Compound & Space group & Functional & Remark & Result & measured \\
\hline
tetragonal Ag₂HgS₄Sn & I4̄2m & the study of doping limits (r2SCAN, against HSE06's band edges) & - & n-type dopability limit below the conduction-band minimum (CBM) -0.121 eV; p-type dopability limit above the valence band edge 0.32 eV & - \\
Mg2GeO4 & Pnma & HSE06 with spin-orbit coupling where it matters, over all directions & - & effective mass of electrons 0.40 m_e & - \\
hexagonal EuTl₃ & P6₃/mmc & r2SCAN+rVV10 & - & highest magnetic moment on any atom 6.90 μ_B; magnetisation μ0M 0.00 T; absolute spin polarisation at the Fermi level 0.00 %; energy change from FM to the most stable non-FM ordering -11 meV per magnetic atom & - \\
Ni₂O₄Si spinel & - & HSE06 & - & highest magnetic moment on any atom 1.72 μ_B; magnetisation μ0M 0.00 T; energy change from FM to the most stable non-FM ordering -1 meV per magnetic atom & Ni2O4Si (Pnma): ordered moment = 2.08 μB (for Ni, the larger of two sites' moments, at 2 K, by neutron diffraction, on a powder) \\
tetragonal Se₃SiTb₄ & I4/mmm & r2SCAN & - & enthalpy of formation -1.9 eV/atom & - \\
monoclinic ordered AgIn₀.₅Ga₀.₅O₂ & P2/m & HSE06 & - & computed direct gap Eg^dir 1.79 eV; computed band gap in the presence of spin-orbit coupling 1.68 eV; mass density 7.20 g/cm³; energy relative to the most stable decomposition products 28 meV per atom & - \\
cubic Cl₆NaRb₂Y (1 0 0) surface & Fm3̄m & r2SCAN & perhaps lowered by a distortion & specific surface energy 0.2 J m⁻² & - \\
rhombohedral BaCdHf₇O₁₆ & R3 & r2SCAN0 & - & net spin moment 0.0 μB/atom & - \\